First-principles data

Task: estimate the optB88-vdW result for a Ge_As center in InAlAsSb [R3m, no. 160] (substitution level 1/7).
Answer: electronic DOS in a window of about ±0.4 eV centered on the Fermi energy 0.133 states/eV per atom

Task: estimate the HSE06@PBE result for the Mg2ZnSi3N6(010) surface [Cm, no. 8] (film thickness 13.8 Å).
Answer: calculated E_g 2.51 eV

Q: What does rev-vdW-DF2 give for a Ta_Zr center in ZrPtS2Se2 [P3m1, no. 156] (substitution level 1/4)?
A: The electronic DOS in a window of about ±0.4 eV centered on the Fermi energy is 0.215 states/eV per atom.

Q: What does PET-OMat-S (machine-learned potential) give for CdSnSb2 [R3m, no. 160]?
A: The modulus of rigidity (Hill average) is 10.03 GPa, the VRH Young's modulus is 27.44 GPa, the elastic modulus C11 is 55.28 GPa, the elastic modulus C12 is 36.25 GPa, the elastic modulus C13 is 20.57 GPa and the elastic modulus C33 is 50.54 GPa.

Experimentally, GaTe0.5Se0.5 (alloy, monoclinic, C2/m) has a band gap of 1.8 eV (nanostructure, photoluminescence).
Q: What does PBE0@PBE give for a nanosheet of Ga2TeSe [P-3m1, no. 164] (layer count 2)?
A: The calculated E_g is 2.37 eV.

Task: estimate the TPSS result for MgGeO3 [C2/m].
Answer: electron effective mass m* 0.34 mₑ

Task: estimate the r2SCAN meta-GGA result for a nanosheet of BiSbSeTe2 [P2/m, no. 10] (1-layer-thick film).
Answer: electron effective mass m* 0.11 mₑ

Task: estimate the PET-OMat-S (machine-learned potential) result for the (11-20) surface of InGaPSb [R3m] (4.2 Å film).
Answer: surface energy σ 0.39 J/m^2

Task: estimate the DFT-LDA result for the Eu2STe(110) surface [P4/mmm, no. 123] (film thickness 6.2 Å).
Answer: electronic DOS in a window of about ±0.2 eV centered on the Fermi energy 0.530 states/eV per atom, near-E_F spin polarization 89.50 % and maximum local spin moment 6.855 μB

Task: estimate the HSE06 hybrid DFT result for the Ge2STe(010) surface [Cm, no. 8] (film thickness 6.0 Å).
Answer: calculated direct band gap 1.019 eV

Task: estimate the rigid-ion Morse (force field) result for Ba2ZrSnO6 [Fm-3m].
Answer: mean atomic volume 14.4 Å^3/atom

Q: What does PET-OMAD-S (machine-learned potential) give for LaMg2In9 [P-3m1, no. 164]?
A: The heat of formation is -0.18 eV per atom.

Q: What does DFT (PBE) give for a Sn_Al center (site 3 of 5) in WMoAl10 [P312, no. 149] (substitution level 1/30)?
A: The lattice constant a is 4.944 Å, the lattice parameter c is 8.912 Å, the mean dopant-site bond length (CN = 12) is 2.865 Å and the relative change in volume per atom is 1.435 %.

Task: estimate the rev-vdW-DF2 result for a nanosheet of CrOCl (chromium(III) oxychloride) [Pmmn, no. 59] (layer count 2).
Answer: valence band maximum below the vacuum level 5.80 eV

Task: estimate the DFT (PBEsol) result for a (10-10)-oriented slab of CaGa2 (around 8 angstroms thick, outermost gallium swapped out for aluminum).
Answer: WF 4.46 eV

Q: What does DFT-LDA give for the TiAl2(010) surface [Cmmm, no. 65] (film thickness 12.1 Å)?
A: The electronic DOS in a window of about ±0.2 eV centered on the Fermi energy is 0.461 states/eV per atom.

When bulk CdPSe3 (R-3) is measured, the band gap is 2.29 eV.
Q: What does HSE06 hybrid DFT give for a nanosheet of CdPSe3 [R-3, no. 148] (1-layer-thick film)?
A: The calculated E_g is 2.38 eV.

Task: estimate the DFT (PBEsol) result for a C_N center (3-fold site) in MgSiN2 (magnesium silicon nitride) [R3m, no. 160] (substitution level 1/14) (remark: doubtful: the moment doesn't fit the electron count, so bands are partly filled on this k-mesh).
Answer: total magnetic moment per cell 0.778 μB and maximum local spin moment 0.108 μB

Q: What does DFT (PBEsol) give for the beta-yttrium pyrosilicate(110) surface (film thickness 10.7 Å)?
A: The valence band maximum below the vacuum level is 6.36 eV.

Q: What does DFT (PBEsol) give for TaNbCN [Pm, no. 6]?
A: The heat of formation is -0.83 eV per atom.

Task: estimate the revPBE result for a (0001) film of Al (about 12 Å thick, with Co for the outermost Al).
Answer: magnetic moment 0.48 Bohr magnetons per atom

Task: estimate the PBE0@PBE result for a nanosheet of Ge2Bi2Se5 [P-3m1, no. 164] (1-layer-thick film).
Answer: electron affinity 4.43 eV

Task: estimate the AM05 result for Tl2ZnICl3 [P21, no. 4].
Answer: harmonic mean of the directional hole effective masses 1.549 mₑ, modulus of rigidity (Hill average) 3.82 GPa, VRH Young's modulus 10.54 GPa, Γ-point frequency of the computational cell's topmost phonon branch 300.5 cm^-1, enthalpy of mixing ΔH_mix from the P21 end members Tl2ZnI4 and Tl2ZnCl4 14.54 meV per atom and Poisson's ratio (Voigt–Reuss–Hill average) 0.378

Task: estimate the rev-vdW-DF2 result for a nanosheet of CuFeCl4 [C2/m, no. 12] (1-layer-thick film).
Answer: magnetic moment 0.83 Bohr magnetons per atom